Computed values

- Ga₂TeSe (space group R3m, rhombohedral), atomically thin sheet, 2 layers thick: HSE06@PBE calculated VBM–CBM gap 1.63 eV [experiment: GaTe0.5Se0.5 (alloy, monoclinic, C2/m): band gap = 1.8 eV (nanostructure, photoluminescence)]